Computed values

* moschelite (HgI) (I4/mmm), +1.5% uniaxial strain along [100], other dimensions held: HSE06@PBE calculated bandgap energy 2.3 eV [experiment: HgI (I4/mmm): band gap = 2.37 eV (at 300 K, by optical absorption, on a single crystal)]
* SnGeSi₄N₈ (Pm), uniaxial strain ε = +2.4% along [100]: PBE+D3 calculated bandgap energy 2.7 eV
* TaMoS₃Se (P3m1): rev-vdW-DF2 calculated bandgap energy 0.0 eV
* La5YO9 (R3): HSE06@PBE calculated bandgap energy 5.7 eV